crystal  space group  system  functional  atomic volume [Å³/atom]  experimental value
NaAl2BiO6  R3  -  r2SCAN  10  -
Mo3TaTi2  Cmmm  -  AM05  16  -
Al2Ge2O7  C2/m  -  SevenNet-l3i5 (machine-learned potential)  11  Al2Ge2O7 (C2/c): volume = 11.39 Å³/atom (diffraction)
PbLaSbO6  P312  P = 20 GPa  BLYP  14  -
Mo3Se2Te4  P3m1  -  LDA  23  -
Sn8HgZn3  Pm-3m  -  LDA  25  -
WK2O2F4  C2/m  -  PET-OMat-S (machine-learned potential)  17  -
NiTaSi  F-43m  -  HISS  15  -
GaIn2AgF6  P-3m1  -  LDA  16  -
AgV5  Cmmm  -  r2SCAN  14  -
half-Heusler YNiBi  F-43m  -  rSCAN  22  -
TaHfWMo  P4mm  -  PET-OMat-S (machine-learned potential)  18  -
AlB2P3  P3m1  P = 5 GPa  PET-MAD-S 1.6 (machine-learned potential)  14  -
Al3BPAsSb2  Amm2  -  PBEsol+D3(BJ)-ATM  22  -
AuTlI2  C2/m  -1% [001] uniaxial strain  PBEsol  39  -
GaSeH  P1  -  PBEsol+D3  20  -
NbPt3  Pm-3m  -  PET-OMat-S (machine-learned potential)  16  NbPt3 (P21/m): volume = 15.35 Å³/atom (diffraction)
BaH2CdO2Cl2  P3m1  -  MACE-MPA-0 (machine-learned potential)  19  -
Zn2Pd2Ca  Fmmm  -  HSE06  19  -
rhombohedral Sb  R-3m  -  vdW-DF-cx  31  volume = 29.99 Å³/atom (78 K, diffraction)
RbScO2  R-3m  -  HSE06  15  RbScO2 (P63/mmc): volume = 14.63 Å³/atom (diffraction)
ZnV2O6  Amm2  +2% biaxial strain in the (001) plane  r2SCAN  15  unstrained ZnV2O6 (C2): volume = 11.07 Å³/atom (diffraction)
wurtzite BeSe  -  -  PET-OMat-S (machine-learned potential)  17  -
Si5C2Ge3  R3m  P = 6 GPa  optPBE-vdW  16  -